First-principles data

tetragonal GeP, (110) surface plane, t_film = 10.0 Å | HISS | theoretical band gap: 0.0 eV; vs expt.: bulk GeP (C2/m): band gap 0.9 eV